Computed values

Measurements on O3VY (Pnma) find an ordered moment of 1.72 μB (for V, at 10 K, by neutron diffraction, on a single crystal). Within DFT (r2SCAN), O$_3$VY (#62) (P21/c before relaxation) is found to have a density of states within about 0.4 eV of the Fermi level of 0.341 states/eV per atom, a spin polarisation near the Fermi level of 99.99 %, a largest spin moment on one atom of 1.824 μB and an energy relative to the Pnma structure of 0.00 meV/atom.
Within DFT-PBE, zirconium diarsenide (#62) is found to have a density of states within about 0.4 eV of the Fermi level of 0.190 states/eV per atom.
Ca$_2$Ni$_6$P$_5$ (#139) (under 4 GPa pressure) was studied in DFT (r2SCAN), where its density of states within about 0.4 eV of the Fermi level equals 0.518 states/eV per atom.
CNbTa (#156) (P3m1 ordering, 33% unlike pairs) was studied in DFT-PBEsol, where its density of states within about 0.4 eV of the Fermi level equals 0.380 states/eV per atom.
Within DFT (r2SCAN), TaNbN2 (Amm2) (-0.5% uniaxial strain along [100]) is found to have a density of states within about 0.4 eV of the Fermi level of 0.160 states/eV per atom, an energy relative to the unstrained cell of 0.571 meV/atom and a uniaxial stress, positive in tension of -3.109 GPa.
Experimentally, Mn0.50Zn0.50 (alloy, β1, CsCl type, Pm-3m) has an ordered moment of 3.4 μB (for Mn, canted, total Mn moment, neutron diffraction). Within DFT (LDA), B2 MnZn is found to have a density of states within about 0.4 eV of the Fermi level of 0.758 states/eV per atom and a largest spin moment on one atom of 3.167 μB.
CoPW (#62) ((001) plane strained biaxially by -1.5%) was studied in WC, where its density of states within about 0.4 eV of the Fermi level equals 0.634 states/eV per atom, its energy relative to the unstrained cell equals 8.245 meV/atom and its mean in-plane stress, positive in tension equals -7.428 GPa.
Within RPBE, cementite (Fe3C) (Pnma) (+1% uniaxial strain along [001]) is found to have a density of states within about 0.4 eV of the Fermi level of 0.824 states/eV per atom, a spin polarisation near the Fermi level of -26.71 % and a largest spin moment on one atom of 2.027 μB.
Ba3Mg2Ta3Sb10 (Amm2) was studied in MS2, where its density of states within about 0.4 eV of the Fermi level equals 0.644 states/eV per atom.
C$_3$Ta$_2$Zr (#63) was studied in DFT-PBEsol (remark: doubtful), where its density of states within about 0.4 eV of the Fermi level equals 0.292 states/eV per atom.
Within DFT-PBEsol, Nb2CN (Fd-3m) is found to have a density of states within about 0.4 eV of the Fermi level of 0.360 states/eV per atom and an energy relative to the Imma order of -9.334 meV/atom.
AlO$_4$Ti$_2$ (#227) (under 9 GPa pressure) was studied in GFN1-xTB (tight binding), where its density of states within about 0.4 eV of the Fermi level equals 1.132 states/eV per atom.
Pt8GeSi7 (Pm) (-0.75% biaxial strain in the (010) plane) was studied in DFT-PBEsol, where its density of states within about 0.4 eV of the Fermi level equals 0.243 states/eV per atom, its energy relative to the unstrained cell equals 1.321 meV/atom and its mean in-plane stress, positive in tension equals -1.605 GPa.
Within DFT (LDA), Nb4CN3 (P3m1) is found to have a density of states within about 0.4 eV of the Fermi level of 0.406 states/eV per atom.
Hf$_3$NbO$_8$ (#25) was studied in DFT (r2SCAN) (remark: doubtful), where its density of states within about 0.4 eV of the Fermi level equals 0.307 states/eV per atom.
Within PBE+D3, GaB12C2 (R-3m) (remark: doubtful: the average over energy may be far from the value at the Fermi level itself, and can even change the other way) is found to have a density of states within about 0.4 eV of the Fermi level of 0.126 states/eV per atom.
O$_2$SnZn (#99) (under 1 GPa pressure) was studied in DFT (LDA), where its density of states within about 0.4 eV of the Fermi level equals 0.128 states/eV per atom.
Within DFT-PBE, VSO5 (Pnma) (remark: doubtful) is found to have a density of states within about 0.4 eV of the Fermi level of 0.186 states/eV per atom, a spin polarisation near the Fermi level of 93.42 % and a largest spin moment on one atom of 0.784 μB.
WTeReO9 (P3m1) was studied in DFT (r2SCAN) (remark: doubtful: the average over energy may be far from the value at the Fermi level itself, and can even change the other way), where its density of states within about 0.4 eV of the Fermi level equals 0.249 states/eV per atom.
Within DFT-PBE, MoS$_9$W$_2$ (#65) is found to have a density of states within about 0.4 eV of the Fermi level of 0.642 states/eV per atom.
Ge$_3$Ta$_5$ (#140) ((001) in-plane biaxial strain of +3.6%, no out-of-plane cell relaxation) was studied in DFT-PBEsol, where its density of states within about 0.4 eV of the Fermi level equals 0.413 states/eV per atom, its energy relative to the unstrained cell equals 60.96 meV/atom and its mean in-plane stress, positive in tension equals 15.21 GPa.
C$_6$NbTa$_5$ (#174) (under 6 GPa pressure) was studied in DFT-PBE, where its density of states within about 0.4 eV of the Fermi level equals 0.499 states/eV per atom.
C$_3$Ta$_2$V (#15) (+1.12% [100]/[010] shear strain) was studied in rSCAN, where its density of states within about 0.4 eV of the Fermi level equals 0.424 states/eV per atom.
Within DFT (r2SCAN), NbHfSi₂O₈ (P2) (-3.6% uniaxial strain along [100], other dimensions held) (remark: doubtful: the average over energy may be far from the value at the Fermi level itself, and can even change the other way) is found to have a density of states within about 0.4 eV of the Fermi level of 0.306 states/eV per atom.